Simulation summary

Cs2AgAs (Cmcm), +3% biaxial strain in the (001) plane
functional: HSE06
theoretical E_g (direct): 1.661 eV

BeMg3S3Te (R3m)
functional: HSE12
theoretical E_g (direct): 3.109 eV
hole effective mass (harmonic mean over directions): 0.681 m0
shear modulus (VRH average): 24.55 GPa
Young's modulus (Voigt–Reuss–Hill average): 64.79 GPa
stiffness matrix element C11: 96.84 GPa
stiffness matrix element C12: 39.05 GPa

InBiSb2Se2Te4 (Pm)
functional: HISS
theoretical E_g (direct): 0.966 eV

AgCaSbSr (F-43m)
functional: r²SCAN0
remark: doubtful
theoretical E_g (direct): 0.803 eV

O6PdPt2Sr (Cmmm)
functional: HSE06
theoretical E_g (direct): 1.629 eV

MoN3Y (Ama2), biaxial ε_∥ = +1.5%, (010) plane
functional: PBEsol
theoretical E_g (direct): 1.092 eV

KTaO3 (Pm-3m), +1.5% biaxial strain in the (110) plane
functional: TASK
theoretical E_g (direct): 3.661 eV
expt.: unstrained KTaO3 (Pm-3m): smallest direct gap 4.35 eV (single crystal, spectroscopic ellipsometry)

wurtzite InN (P63mc), -4.5% biaxial strain in the (10-10) plane, other dimensions held
functional: PBE0
theoretical E_g (direct): 1.589 eV
expt.: unstrained InN (wurtzite, P63mc): band gap 0.7 eV (298 K, approximate)

BaLi2O4Ti (I-42m), ε_[001] = -0.75%, uniaxial
functional: v2-sregTM
theoretical E_g (direct): 4.762 eV

Al2Ga4PSb5 (P3m1)
functional: HSE06
theoretical E_g (direct): 0.482 eV

In3GaP4 (P3m1)
functional: HLE17
theoretical E_g (direct): 0.860 eV
expt.: In0.75Ga0.25P (P63mc): band gap 1.6 eV (nanostructure, 10 K, photoluminescence assigned to band-to-band emission)

Cu2HgSe4Si (I-42m), biaxial ε_∥ = -1.5%, (001) plane
functional: OFR2
theoretical E_g (direct): 0.151 eV